Calculated properties

trigonal ordered In$_{0.5}$Al$_{0.5}$BN$_{2}$ in P3m1 by DFT-PBEsol → volume 9.2 Å³ per atom
tetragonal Mn$_{2}$CoGaN in P4/mmm by PET-OMat-S (machine-learned potential) → shear modulus (Hill average) 77.38 GPa, Young's modulus (Hill average) 202.8 GPa, elastic constant C11 318.2 GPa, elastic constant C12 136.2 GPa, elastic constant C13 102.6 GPa, elastic constant C33 291.3 GPa
hcp Mg in P6$_{3}$/mmc, pressure: 3 GPa by DFT-r2SCAN → change in volume -6.345 %
BAl3As4 in Amm2, +3% biaxial strain in the (100) plane, other dimensions held by GLLB-SC → mean electron mass 0.10 electron masses
rhombohedral ordered YSc$_{0.5}$In$_{0.5}$N$_{2}$ in R-3m by DFT-PBEsol → energy of formation -1.41 eV per atom
orthorhombic Al$_{2}$B$_{2}$N$_{3}$P in Pmm2 by SCAN → mean electron mass 0.45 electron masses
tetragonal ZrO$_{2}$, shear strain of +1.12% between the [110] and [001] directions by GW (G0W0 from LDA) → theoretical smallest direct gap 5.887 eV [observed: ZrO2 (tetragonal, P42/nmc): smallest direct gap = 5.87 eV (film, nanostructure, 5 nm layers in Al2O3 nanolaminate, Al2O3 absorption subtracted, optical transmission and reflection)]
2H-SiC, starting from the wurtzite structure by DFT-PBE (remark: without LO-TO splitting) → top optical phonon 815 cm⁻¹ [observed: SiC (3-layer polytype, F-43m): highest zone-centre phonon = 795 cm⁻¹ (Raman)]
monoclinic ordered Sn$_{0.1}$Si$_{0.4}$Ge$_{0.5}$ in Cm, ε_[001] = -3%, uniaxial by SevenNet-0 (machine-learned potential) → energy relative to the unstrained cell 4.863 meV/atom, uniaxial stress, positive in tension -2.259 GPa
Mo3Al5 in P4/mmm by MACE-MPA-0 (machine-learned potential) → elastic constant C11 193.1 GPa, elastic constant C12 219.9 GPa, elastic constant C13 113.6 GPa, elastic constant C33 218.8 GPa, elastic constant C44 71.01 GPa
Cs3MoF6 in Fm-3m, at 15 GPa by DFT-PBEsol → net moment 0.30 μB per atom
ordered WSe$_{1.5}$S$_{0.5}$, two-dimensional crystal, in-plane ε$_{xx}$ = ε$_{yy}$ = +2% by SevenNet-0 (machine-learned potential) → energy relative to the unstrained cell 10.38 meV/atom, mean in-plane stress, positive in tension 2.563 N/m
Ga3BAs3Sb in Cm by mBJ (remark: doubtful: the gap is so narrow that the bands may be crossed or inverted) → theoretical band gap 0.13 eV
rhombohedral ordered Ge$_{0.7}$Si$_{0.3}$ in R3m, (0001)-plane biaxial strain: +1.5% by GFN1-xTB (tight binding) (remark: doubtful: the gap is so narrow that the bands may be crossed or inverted) → theoretical band gap 0.06 eV
anatase-type SnO2 in I41/amd by DFT-PBEsol → theoretical band gap 1.49 eV [observed: SnO2 (rutile, P42/mnm): band gap = 3.8 eV (powder, UV-vis-NIR diffuse reflectance)]
monoclinic ordered HfSe$_{1.75}$Te$_{0.25}$ in Cm by optB88-vdW (remark: doubtful) → mean electron mass 0.43 electron masses
CrSiTe$_{3}$, two-dimensional crystal by DFT-HSE06 → electron affinity 4.29 eV
Hf4ZrN5 in R-3m, at 3 GPa by rev-vdW-DF2 → density of states within about 0.2 eV of the Fermi level 0.295 states/eV per atom
monoclinic CuAlCl$_{4}$ in P2/m, ε_[100] = -1.2%, uniaxial by PBE+D4 → energy relative to the unstrained cell 0.179 meV/atom, uniaxial stress, positive in tension -0.413 GPa
cubic ordered CdS$_{0.75}$Se$_{0.25}$ in P-43m, ε_[110] = -1%, uniaxial by PET-OMAD-S (machine-learned potential) → volume 25.5 Å³ per atom
HgPbSeTe in R3m by PBE+D3(BJ) (remark: doubtful: the gap is so narrow that the bands may be inverted) → mean electron mass 0.06 electron masses
monoclinic ordered Hf$_{0.5}$Zr$_{0.5}$N in C2/m, shear strain of +2.4% between the [100] and [010] directions by PET-OMat-S (machine-learned potential) → energy relative to the unstrained cell 2.602 meV/atom, shear stress 2.913 GPa
monoclinic ordered ZnS$_{0.25}$Se$_{0.75}$ in Pm by MACE-MPA-0+D3(BJ) (machine-learned potential) → energy relative to the Cm order with 42% unlike pairs 2.273 meV/atom
monoclinic ordered SnS$_{0.5}$Te$_{0.25}$Se$_{0.25}$ in Pm, pressure: 1.5 GPa by DFT-PBEsol → longest distance from Se to its first shell of neighbours 2.777 Å, change in volume -3.946 %